First-principles data

Compound & Symmetry & System & Method & Volume [Å³/atom] & experiment \\
\hline
triclinic chromium tungsten oxide CrWO$_4$ & P$\bar{1}$ & - & DFT (PBEsol) & 10 & - \\
trigonal rubidium magnesium chromium chloride RbMgCrCl$_6$ & P312 & - & HSE06 hybrid DFT & 29 & - \\
zinc-blende AlN & - & at 6 GPa & DFT (PBEsol) & 10 & AlN (P63mc) at ambient pressure: volume 10.43 Å³/atom (diffraction) \\
tetragonal Al$_4$Si$_2$SeS & I$\bar{4}$2m & - & r2SCAN meta-GGA & 23 & - \\